Simulation summary

In experiments on La2O3 (C-form, Ia-3), the optical gap is 5.6 eV (film, onset of strong absorption, UV absorption edge). In experiments on La2O3 (P-3m1), the band gap is 5.5 eV. We ran hybrid DFT (HSE06) on La2O3 [R-3c, rhombohedral] and found that its computed direct gap Eg^dir is 5.48 eV and its computed band gap including spin-orbit coupling is 5.15 eV.
We ran hybrid DFT (HSE06) on AlHg2AgTe4 [I-42m, tetragonal] and found that its computed direct gap Eg^dir is 0.97 eV, its computed band gap including spin-orbit coupling is 0.70 eV and its computed lowest direct bandgap including spin-orbit interaction is 0.70 eV.
When AuCuSe2S2 [P2_1/m, monoclinic] is calculated with hybrid DFT (HSE06), the computed direct gap Eg^dir is 1.17 eV, the computed band gap including spin-orbit coupling is 0.70 eV and the computed lowest direct bandgap including spin-orbit interaction is 1.19 eV.
In experiments on Al0.75Ga0.25N (alloy, wurtzite, P63mc), the band gap is 5.25 eV (film, 300 K, deep-UV photoluminescence). We ran GW (G0W0@r²SCAN) on GaAl3N4 [Cm] and found that its computed direct gap Eg^dir is 5.50 eV, its quasiparticle weight at the valence band maximum is 0.80, its QP weight at the CBM is 0.83, its computed band gap including spin-orbit coupling is 5.50 eV and its computed lowest direct bandgap including spin-orbit interaction is 5.50 eV.
When C21H14N2OS [P-1, triclinic] is calculated with hybrid DFT (HSE06), the computed direct gap Eg^dir is 3.63 eV and the computed band gap including spin-orbit coupling is 3.59 eV.
We ran hybrid DFT (HSE06) on MoU3Rb2O12 [C2/m, monoclinic] and found that its computed direct gap Eg^dir is 1.42 eV.
When Li6NBr2Cl [I4/m, tetragonal] is calculated with hybrid DFT (HSE06), the computed direct gap Eg^dir is 3.64 eV and the computed band gap including spin-orbit coupling is 3.49 eV.
We ran GW (G0W0@r²SCAN) on W2Ag3Na3O6F6 [R-3, rhombohedral] and found that its computed direct gap Eg^dir is 4.67 eV, its quasiparticle weight at the valence band maximum is 0.75, its QP weight at the CBM is 0.81, its computed band gap including spin-orbit coupling is 4.32 eV and its computed lowest direct bandgap including spin-orbit interaction is 4.57 eV.
We ran hybrid DFT (HSE06) on C4H4O4Br2 [C2/c, monoclinic] and found that its computed direct gap Eg^dir is 5.08 eV and its computed band gap including spin-orbit coupling is 5.04 eV.
When Co2VNbSi2 [Pm, monoclinic] is calculated with DFT (r2SCAN), the computed direct gap Eg^dir is 0.85 eV.
When TaInBaO5 [C2/c, monoclinic] is calculated with hybrid DFT (HSE06), the computed direct gap Eg^dir is 4.28 eV, the computed band gap including spin-orbit coupling is 4.28 eV and the computed lowest direct bandgap including spin-orbit interaction is 4.28 eV.
When Na3IO4 [Pmn2_1, orthorhombic] is calculated with hybrid DFT (HSE06), the computed direct gap Eg^dir is 3.23 eV, the computed band gap including spin-orbit coupling is 3.21 eV and the computed lowest direct bandgap including spin-orbit interaction is 3.21 eV.
We ran hybrid DFT (HSE06) on RhSr3O6 [R-3, rhombohedral] and found that its computed direct gap Eg^dir is 1.67 eV.
We ran hybrid DFT (HSE06) on RbHg2RuBr8 [P-1] and found that its computed direct gap Eg^dir is 1.97 eV.
When C6H15Cu6NS5 [P-1, triclinic] is calculated with hybrid DFT (HSE06), the computed direct gap Eg^dir is 2.62 eV and the computed band gap including spin-orbit coupling is 2.50 eV.
When TiHf3O8 [I-42m, tetragonal] is calculated with GW (G0W0@r²SCAN), the computed direct gap Eg^dir is 5.80 eV, the quasiparticle weight at the valence band maximum is 0.77, the QP weight at the CBM is 0.75, the computed band gap including spin-orbit coupling is 5.64 eV and the computed lowest direct bandgap including spin-orbit interaction is 5.79 eV.
When K2Ta4O11 [R-3c] is calculated with hybrid DFT (HSE06), the computed direct gap Eg^dir is 5.05 eV, the computed band gap including spin-orbit coupling is 4.76 eV and the computed lowest direct bandgap including spin-orbit interaction is 5.00 eV.
As measured, MnCN2 (R-3m) has a band gap of 3.4 eV (powder, 295 K, N K-edge X-ray emission and absorption). When MnCN2 [R-3m, rhombohedral] is calculated with GW (G0W0@r²SCAN), the computed direct gap Eg^dir is 4.01 eV, the computed band gap including spin-orbit coupling is 3.68 eV, the quasiparticle weight at the valence band maximum is 0.74 and the QP weight at the CBM is 0.75.
We ran hybrid DFT (HSE06) on Np2CdCs2S6 [C2/m, monoclinic] and found that its computed direct gap Eg^dir is 2.40 eV.
When Na2Mg(SO4)2·4H2O [P2_1/c, monoclinic] is calculated with hybrid DFT (HSE06), the computed direct gap Eg^dir is 7.28 eV and the computed band gap including spin-orbit coupling is 7.28 eV.
When Sm2Si2O7 [P21/c] is calculated with hybrid DFT (HSE06) (remark: 4f levels left out), the computed direct gap Eg^dir is 6.50 eV.
When In2MgBa2As4 [C2/m, monoclinic] is calculated with hybrid DFT (HSE06), the computed direct gap Eg^dir is 1.17 eV and the computed band gap including spin-orbit coupling is 0.63 eV.
When TiBiSbO6 [P-31c, trigonal] is calculated with hybrid DFT (HSE06), the computed direct gap Eg^dir is 2.97 eV, the computed band gap including spin-orbit coupling is 2.80 eV and the computed lowest direct bandgap including spin-orbit interaction is 2.80 eV.
We ran hybrid DFT (HSE06) on TiCs2F6 [Fm-3m, cubic] and found that its computed direct gap Eg^dir is 7.35 eV and its computed band gap including spin-orbit coupling is 7.33 eV.
We ran hybrid DFT (HSE06) on PtIn6Ge2O9 [Fm-3m] and found that its computed direct gap Eg^dir is 2.64 eV, its computed band gap including spin-orbit coupling is 2.48 eV and its computed lowest direct bandgap including spin-orbit interaction is 2.57 eV.
We ran hybrid DFT (HSE06) on double perovskite Cs2AgInF6 [Fm-3m] and found that its computed direct gap Eg^dir is 4.14 eV and its computed band gap including spin-orbit coupling is 4.09 eV.
When LiBaCeCl6 [P-31c] is calculated with hybrid DFT (HSE06), the computed direct gap Eg^dir is 4.83 eV.
We ran hybrid DFT (HSE06) on Cs2LiCmAt6 [Fm-3m, cubic] and found that its computed direct gap Eg^dir is 3.50 eV and its computed band gap including spin-orbit coupling is 2.83 eV.
When Rb3VO3S [R3c] is calculated with hybrid DFT (HSE06), the computed direct gap Eg^dir is 4.53 eV and the computed band gap including spin-orbit coupling is 4.51 eV.
When Ti(SO4)2 [C2/m] is calculated with r²SCAN+rVV10, the computed direct gap Eg^dir is 2.58 eV.
We ran hybrid DFT (HSE06) on CrRb2F6 [Fm-3m, cubic] and found that its computed direct gap Eg^dir is 3.38 eV.
When BiGaRbH [P3m1, trigonal] is calculated with hybrid DFT (HSE06), the computed direct gap Eg^dir is 0.36 eV and the computed band gap including spin-orbit coupling is 0.00 eV.